Computed values

Compound, Symmetry, Method, Volume [Å3/atom], lab value
orthorhombic HoNiAl2, "Cmcm, no. 63", r2SCAN, 17.4, -
triclinic NiSnSb2, "P-1, no. 2", r2SCAN, 23.9, -
cubic MgZn3O4, "Pm-3m, no. 221", r2SCAN, 9.6, -
Al4SiO8, C2/m, r2SCAN, 9.5, -
orthorhombic PuGa4, "Imma, no. 74", r2SCAN, 18.9, -
Mn5FeCo6, Cmmm, r2SCAN, 11.6, -
triclinic Y2V2O7, "P-1, no. 2", r2SCAN+U, 14.5, -
trigonal Ca3Ga3TaSi2O14, "P321, no. 150", r2SCAN, 12.3, "volume 12.34 Å³/atom (293 K, diffraction)"
rhombohedral Sc3S2, "R-3m, no. 166", r2SCAN, 19.7, -
monoclinic PtTe5, "P2/m, no. 10", r2SCAN, 30.1, -
SiH, P-3m1, r2SCAN+rVV10, 16.2, volume 17.15 Å³/atom (diffraction)
orthorhombic PtVO4, "Cmmm, no. 65", r2SCAN+U, 10.3, -